DFT results

At the r2SCAN+rVV10 level, Ge2 S1 Te1 [P21/m] shows a calculated VBM–CBM gap of 0.42 eV.

According to hybrid DFT (HSE06), TlCu3S2 [C2/m] has a calculated VBM–CBM gap of 1.16 eV.

At the HSE06 with spin-orbit coupling level, Bi1 In1 Te1 [Pnma] shows a calculated VBM–CBM gap of 0.51 eV.

At the DFT (r2SCAN) level, F48 Ir7 Mg8 Ru1 [R-3] shows a calculated VBM–CBM gap of 0.22 eV.

According to hybrid DFT (HSE06), Hf1 I6 K2 [C2/m] has a calculated VBM–CBM gap of 3.11 eV.

At the hybrid DFT (HSE06) level, Ge1 Ti2 [P-62m] shows a calculated VBM–CBM gap of 0.00 eV.

At the HSE06+D3 level, Al1 Mg1 N3 Si1 [P21] shows a calculated VBM–CBM gap of 5.79 eV.

In experiments on Cd2GeO4 (Pnma), the optical gap is 3.15 eV (taken as an indirect transition, at an unstated temperature, from photoelectrolysis spectra). At the hybrid DFT (HSE06) level, Cd2GeO4 [Pnma] shows a calculated VBM–CBM gap of 3.08 eV.

At the hybrid DFT (HSE06) level, K3BS3 [P21/c] shows a calculated VBM–CBM gap of 3.73 eV.

As measured, InSe (R3m) has a band gap of 1.32 eV (rhombohedral, indirect). At the hybrid DFT (HSE06) level, gamma-InSe [R3m] shows a calculated VBM–CBM gap of 0.99 eV.

According to r2SCANh, Mo2 O36 Sc18 Te1 [P-3] has a calculated VBM–CBM gap of 3.69 eV.

Experiment gives Co2 Ge1 (hexagonal, P63/mmc) a band gap of 0 eV (metallic, no gap). According to DFT (r2SCAN), Co2 Ge1 [Pnma] (no spin) has a calculated VBM–CBM gap of 0.00 eV.

At the hybrid DFT (HSE06) level, GaAl3Sb4 [P-43m] shows a calculated VBM–CBM gap of 1.10 eV.

At the r2SCAN+rVV10 level, AuBi2 [I4/mmm] shows a calculated VBM–CBM gap of 0.00 eV.

According to hybrid DFT (HSE06), KSmF4 [Pnma] (remark: 4f levels left out) has a calculated VBM–CBM gap of 9.54 eV.

At the r2SCAN+rVV10 level, Cu1 Er1 Sb2 [P4/nmm] (remark: 4f levels left out) shows a calculated VBM–CBM gap of 0.00 eV.

At the HSEsol level, hexagonal FeInO3 [P63/mmc] shows a calculated VBM–CBM gap of 3.01 eV.

When SnSe2 (P-3m1) is measured, the band gap is 0.97 eV (trigonal). According to DD-r2SCANH with spin-orbit coupling, 1T-SnSe2 [P-3m1] has a calculated VBM–CBM gap of 1.35 eV.

According to hybrid DFT (HSE06), Te2 Tl1 Y3 [Immm] has a calculated VBM–CBM gap of 0.00 eV.

At the DFT (r2SCAN) level, PtPbBi [P2/m] shows a calculated VBM–CBM gap of 0.00 eV.

At the hybrid DFT (HSE06) level, Gd3 In5 O12 [Ia-3d] shows a calculated VBM–CBM gap of 3.40 eV.

According to hybrid DFT (HSE06), Al1 B6 Bi1 O18 Sr6 [R-3] has a calculated VBM–CBM gap of 5.56 eV.

According to HSEsol, Br16 Ca5 Mg1 Pb2 [Cm] has a calculated VBM–CBM gap of 4.70 eV.

At the HSEsol level, Ga16 Mg7 Se16 Sn1 Te16 [C2] shows a calculated VBM–CBM gap of 1.90 eV.

According to hybrid DFT (HSE06), B2 C4 Ca1 [Amm2] has a calculated VBM–CBM gap of 0.33 eV.

At the r2SCAN+rVV10 level, Ni3 S8 Ta2 [Pbam] shows a calculated VBM–CBM gap of 0.66 eV.

As measured, In2 Te3 (F-43m) has a band gap of 1.2 eV. According to r2SCAN+rVV10, In2 Te3 [Imm2] has a calculated VBM–CBM gap of 0.56 eV.

According to DFT (r2SCAN), Mg2Te3O8 [C2/c] has a calculated VBM–CBM gap of 3.92 eV.

At the hybrid DFT (HSE06) level, Al7 Co1 F48 Sc8 [R-3] shows a calculated VBM–CBM gap of 4.20 eV.

According to DFT (r2SCAN), Ga3 Li3 Rh2 [R3m] has a calculated VBM–CBM gap of 0.00 eV.

At the DFT (r2SCAN) level, Co3 Si1 Sn5 [C2/m] shows a calculated VBM–CBM gap of 0.00 eV.

At the DFT (r2SCAN) level, Ba15 Ca1 O64 Ti24 [Cm] shows a calculated VBM–CBM gap of 3.09 eV.